orthorhombic Ba₃B₁₉O₇ (#31); r2SCAN meta-GGA; bulk modulus 151 GPa
hexagonal LiCr₃N₄ (#194), no spin; r2SCAN meta-GGA; bulk modulus 254 GPa
L10 NiCu; DFT (PBEsol); bulk modulus 201 GPa
orthorhombic TiV₂C₂ (#71); r2SCAN meta-GGA; bulk modulus 213 GPa
Zn3Fe2Al4Te12 (I-42m); r2SCAN meta-GGA; bulk modulus 34 GPa
monoclinic P₃N₅ (#14); r2SCAN meta-GGA; bulk modulus 80 GPa [experiment: P3N5 (Imm2): bulk modulus 116 GPa (powder, synchrotron XRD in a diamond anvil cell to 32.6 GPa)]
FeSiP3O11 (R-3c); r2SCAN+U; bulk modulus 53 GPa
orthorhombic VI₂ (#58); r2SCAN+U+rVV10; bulk modulus 35 GPa [experiment: VI2 (P-3m1): bulk modulus 27.4 GPa]
Ta6Co6Si (R-3m); DFT (PBEsol); bulk modulus 256 GPa
MgZr3O4N2 (P1); r2SCAN meta-GGA; bulk modulus 178 GPa
orthorhombic Ti₃RuO₈ (#71); r2SCAN meta-GGA; bulk modulus 242 GPa
PbFe2TeO6 (Cmc21); r2SCAN+U; bulk modulus 91 GPa
rhombohedral SmPt₃Al₉ (#155); DFT (PBEsol); bulk modulus 124 GPa
Mg7ZnCo8N8 (P-4m2); r2SCAN meta-GGA; bulk modulus 115 GPa
BiPt3O4 (Pm-3n); r2SCAN meta-GGA; bulk modulus 203 GPa
cubic RbK₃Na₂Al₂H₁₂ (#224); r2SCAN meta-GGA; bulk modulus 29 GPa